{"formula": "SiC", "sg": "P3m1", "case": "-1.5% biaxial strain in the (11-20) plane", "xc": "BEEF-vdW", "volume [Å³/atom]": 10.2, "expt.": "unstrained SiC (R3m): volume = 10.35 Å³/atom (diffraction)"}
{"formula": "tetragonal Al2CuAsS2", "sg": "I-4m2, tetragonal", "xc": "PBEsol", "remark": "doubtful", "mean electronic relative permittivity": 7.710, "long-wavelength refractive index (mean over directions)": 2.777}
{"formula": "NiAs-type NbS", "case": "uniaxially strained by -1% along [1-100]", "xc": "PBEsol", "volume [Å³/atom]": 15.1, "expt.": "unstrained NbS (P63/mmc): volume = 15.42 Å³/atom (diffraction)"}
{"formula": "tetragonal PtAu2Sc3", "sg": "P4/mmm, tetragonal", "xc": "LAK", "density of states within about 0.2 eV of the Fermi level [states/eV per atom]": 0.562}
{"formula": "Cd5STe4", "sg": "R3m", "case": "-0.8% uniaxial strain along [1-100]", "xc": "PBEsol", "remark": "without LO-TO splitting", "top optical phonon [cm-1]": 266}
{"formula": "rhombohedral AlIn3P3Sb", "sg": "R3m, rhombohedral", "xc": "r2SCAN", "mean electron mass [m_e]": 0.11}
{"formula": "triclinic PbClI", "sg": "P-1, triclinic", "xc": "GLLB-SC", "calculated band gap [eV]": 4.47}
{"formula": "rhombohedral CdSrAsI", "sg": "R-3m, rhombohedral", "case": "(0001) plane strained biaxially by -1%", "xc": "r2SCAN+D3(BJ)", "volume [Å³/atom]": 31.8}
{"formula": "monoclinic SnCl2", "sg": "C2/m, monoclinic", "case": "(100) plane strained biaxially by -1.2%", "xc": "LDA", "energy relative to the unstrained cell [meV/atom]": 0.564, "mean in-plane stress, positive in tension [GPa]": -0.308}
{"formula": "ZrCu2Ge2", "sg": "Fmmm", "xc": "HSE06", "volume [Å³/atom]": 15.5}
{"formula": "MgSc2GeO6", "sg": "R3", "case": "on the lattice of MgSc2SnO6", "xc": "vdW-DF-C09", "calculated smallest direct gap [eV]": 3.756}
{"formula": "NbTa2C3", "sg": "C2/m", "xc": "r2SCAN", "density of states within about 0.4 eV of the Fermi level [states/eV per atom]": 0.317, "highest zone-centre vibration of the computed cell [cm⁻¹]": 675.6}